| Crystal | Symmetry | Case | Functional | Calculated band gap [eV] | measured |
|---|---|---|---|---|---|
| SnNiO₂Cl₂ | Pmm2, orthorhombic | freestanding sheet, 1-layer-thick film | DFT (LDA) | 0.00 | - |
| Ga₄N₃As | Cm, monoclinic | - | DFT-PBEsol | 0.00 | - |
| delafossite InCuO₂ | - | (11-20) face, film thickness 6.6 Å | DFT-PBEsol | 0.37 | - |
| Al2PAs | R3m | (11-20) surface, 7.9 Å film | DFT (LDA) | 1.23 | - |
| zinc-blende SiGe | - | (110) face, 7.9 Å film with H-terminated surfaces | PBE0@PBE | 2.61 | Si0.5Ge0.5 (alloy, amorphous): optical gap 1.43 eV (film, hydrogenated a-Si,Ge:H, about 50 at.% Ge, magnetron sputtered, Tauc plot) |
| GaAlO₃ | Pm, monoclinic | - | GW (G0W0 from PBEsol) | 4.94 | GaAlO3 (alloy, R-3c): band gap 6.45 eV (film, XPS energy-loss onset) |
| cubic SbNa₃ | Fm-3m, cubic | (110) face, film thickness 10.7 Å | AM05 | 0.36 | bulk SbNa3 (α, P63/mmc): band gap 1.1 eV |
| RuSrBaO₄ | I4mm, tetragonal | - | DFT-r2SCAN | 0.00 | - |